Calculated properties

crystal	symmetry	system	functional	remark	electron band mass [m₀]	lab value
rhombohedral LiBiO3 (lithium bismuthate)	R-3c, #167	(0001)-plane biaxial strain: -3%	SCAN	-	0.58	-
trigonal LaLuSc2O6	P-3m1, #164	(0001)-plane biaxial strain: -0.5%	LAK	-	0.93	-
Sc5In2N7	Immm	-	DFT-PBEsol	-	0.32	-
monoclinic LaBi3O8	Cm, #8	-	vdW-DF2	-	1.82	-
rhombohedral ScGaN2	R-3m, #166	cell parameters taken from ScInN2	DFT-PBE	doubtful	0.56	-
BeZn3O4	P3m1	-	DFT-PBE	-	0.25	-
HfPtS4	P2/m	-3% uniaxial strain along [001]	revTPSS	-	0.43	-
Sc3AlO6	Cm	-	DFT-PBEsol	-	1.54	-
trigonal WMoSTe3	P3m1, #156	(0001)-plane biaxial strain: -1.2%	rev-vdW-DF2	doubtful	0.89	-
cubic boron phosphide	-	-	DFT-PBEsol	-	0.31	electron mass = 0.67 m_e (zincblende, 300 K)
rhombohedral CaInAlO4	R3m, #160	-	DFT-PBEsol	-	0.32	-
Ag3PO4	C2/c	-2% biaxial strain in the (010) plane	DFT-PBE	-	0.58	-
trigonal PbCdSe2	P3m1, #156	-	DFT (LDA)	-	0.32	-
orthorhombic Cs2Tl2Br3Cl3	Fmm2, #42	-	DFT-PBEsol	-	0.22	-
orthorhombic SnO (tin monoxide)	Cmce, #64	-	rVV10	-	0.30	-
tetragonal strontium titanate	I4/mcm, #140	(001)-plane biaxial strain: -3%	GLLB-SC	-	0.86	unstrained SrTiO3 (I4/mcm): electron mass = 1.5 m_e (single crystal, quantum oscillations)